DFT results

We ran HSE06 hybrid DFT on NiAs-type chromium monotelluride (P63/mmc) and found that its V/N is 23.7 Å³ per atom. Measurements on it find a volume of 21.31 Å³/atom (diffraction).

When Co4Pd3Pt (I4/mmm) is calculated with MACE-MPA-0 (machine-learned potential), the V/N is 13.4 Å³ per atom.

When tetragonal CuNiSn (P4/nmm) is calculated with MACE-MPA-0 (machine-learned potential), the V/N is 15.6 Å³ per atom.

We ran DFT-LDA on CuPt-type GaAs0.5Sb0.5 (-1.5% equibiaxial strain in (0001)) and found that its V/N is 24.5 Å³ per atom.

We ran r2SCAN meta-GGA on tetragonal Y4RuNi3 (P4/mmm) and found that its V/N is 19.2 Å³ per atom.

We ran DFT-LDA on zinc-blende ZnO (-1.2% uniaxial deformation along [001]) and found that its V/N is 11.3 Å³ per atom. Measurements on unstrained ZnO (P63mc) find a volume of 11.90 Å³/atom (293 K, diffraction).

When monoclinic Hg3S2Se (C2) is calculated with BEEF-vdW, the V/N is 29.1 Å³ per atom.

We ran PBEsol+D3 on trigonal HgZn3SeTe3 (P3m1) and found that its V/N is 28.2 Å³ per atom.

We ran HISS on wurtzite cadmium oxide (P63mc) (+3% equibiaxial strain in (10-10)) and found that its V/N is 16.3 Å³ per atom. In experiments on unstrained CdO (Fm-3m), the volume is 12.95 Å³/atom (diffraction).

We ran PET-OMat-S (machine-learned potential) on tetragonal AlB3N4 (P-4m2) (+3% uniaxial deformation along [110]) and found that its V/N is 7.1 Å³ per atom.

We ran r2SCAN meta-GGA on monoclinic Y4Se3STe2 (C2) and found that its V/N is 31.7 Å³ per atom.

We ran r2SCAN meta-GGA on tetragonal MgGaN (P4/nmm) and found that its V/N is 12.5 Å³ per atom.

When cubic Ag3Sn (Pm-3m) is calculated with mBEEF, the V/N is 18.8 Å³ per atom. Experimentally, Ag3Sn (Pmmn) has a volume of 18.49 Å³/atom (diffraction).

We ran PET-OMAD-S (machine-learned potential) on monoclinic Pd5Sn (C2) and found that its V/N is 15.3 Å³ per atom.

When tetragonal SrMgAuGe2 (I-4m2) is calculated with GGA-PBEsol, the V/N is 21.2 Å³ per atom.

We ran r2SCAN meta-GGA on monoclinic Ag2SiTe3 (C2/c) and found that its V/N is 31.9 Å³ per atom.